MEAM (force field) predicts that Mn5CoNi (space group R3m, no. 160) (biaxially strained by -1% in the (0001) plane) has a strain energy per atom of 1.949 meV per atom and a mean in-plane normal stress in the tension-positive convention of -2.709 GPa.
PET-OMat-S (machine-learned potential) predicts that Zr2CoSi2 (space group Immm, no. 71) has a cell volume per atom of 16.0 Å³/atom.
PET-OMat-S (machine-learned potential) gives VNi2 (space group I4/mmm, no. 139) a single-crystal elastic constant C11 of 224.3 GPa, a single-crystal elastic constant C12 of 225.0 GPa, a single-crystal elastic constant C13 of 130.4 GPa, a single-crystal elastic constant C33 of 339.3 GPa and a single-crystal elastic constant C44 of 91.34 GPa.
PBEsol predicts that In3GaTe3Se (space group Cm) (+1.5% uniaxial strain along [010]) has an average DOS within approximately ±0.2 eV of the Fermi level of 0.416 states/eV per atom, a strain energy per atom of 0.688 meV per atom and a stress along the uniaxial loading direction (positive for tension) of 0.575 GPa.
r2SCAN predicts that BaCaSnAs2 (space group Cmc21, no. 36) has a cell volume per atom of 30.5 Å³/atom.
SevenNet-l3i5 (machine-learned potential) predicts that Ru2NiPtSi2 (space group P4/mmm, no. 123) has a cell volume per atom of 13.0 Å³/atom.
HSE06 predicts that Mg2PbSnS4 (space group P2/m, no. 10) has a cell volume per atom of 21.6 Å³/atom.
vdW-DF-cx predicts that Ir3Si4 (space group R-3m, no. 166) has an average DOS within approximately ±0.2 eV of the Fermi level of 0.284 states/eV per atom.
r2SCAN predicts that WC-type RuB has a lattice parameter along the a axis of 2.859 angstrom, a c of 2.847 angstrom, a density of 9.216 g/cc, a mean NN distance of 2.180 angstrom, a distance from boron to the closest atom in its first coordination shell of 2.180 angstrom and a longest center-to-vertex distance in the B coordination polyhedron of 2.180 angstrom. When RuB (P-6m2) is measured, a = 2.852, c = 2.855 Å (WC type).
HSE06+D3(BJ) predicts that Sn3STe5 (space group P3m1, no. 156) (remark: doubtful: it includes the strain energy of another functional's geometry) has a ΔH_f of -0.13 eV per atom.
HSEsol predicts that HfPd2In (space group P4/mmm, no. 123) (under uniaxial strain of +0.75% in the [100] direction) has a cell volume per atom of 17.7 Å³/atom.
r2SCAN predicts that Cu2MnGeSe4 (space group I-42m) has a cell volume per atom of 22.3 Å³/atom.
r2SCAN predicts that Ti3Si (space group Fm-3m, no. 225) has a cell volume per atom of 15.5 Å³/atom.
r²SCAN+rVV10 predicts that Fe3PbTe2 (space group P63/mmc) (on the lattice of Fe3GeTe2) has a B_0 of 79 GPa.
rev-vdW-DF2 predicts that B2 LuZn (space group Pm-3m, no. 221) (biaxially strained by -0.8% in the (001) plane) has a cell volume per atom of 20.6 Å³/atom. In the lab, unstrained LuZn (Pm-3m) shows a volume of 21.27 Å³/atom (diffraction).
PBEsol gives Rb2In2As2O (space group C2/m, no. 12) a cell volume per atom of 27.1 Å³/atom.
HSE06 gives Sn2PtSe6 (space group C2/m) (-2% biaxial strain in the (001) plane) a calculated band gap of 1.05 eV.
LDA predicts that TaSn3S5Te3 (space group P3m1, no. 156) has an average DOS within approximately ±0.4 eV of the Fermi level of 0.578 states/eV per atom.
PET-OMAD-S+D3(BJ) (machine-learned potential) gives LiHTe (space group Pmc21) a cell volume per atom of 20.0 Å³/atom.
HSE06 predicts that Pd5Ag2Se (space group I4mm, no. 107) has a cell volume per atom of 16.4 Å³/atom.
LDA predicts that Ta4Pt5 (space group I4/mmm, no. 139) (constrained to the Ta4Co5 lattice) has an average DOS within approximately ±0.2 eV of the Fermi level of 0.779 states/eV per atom.
r²SCAN+rVV10 gives ZrSnPt2Se8 (space group P1) (+2% biaxial strain in the (001) plane) a cell volume per atom of 24.7 Å³/atom.
BEEF-vdW predicts that La4Pt3Au (space group Pmm2) has a ΔH_f of -1.10 eV per atom.
r2SCAN predicts that TaMoW2 (space group Fm-3m, no. 225) has a ΔH_f of -0.07 eV per atom.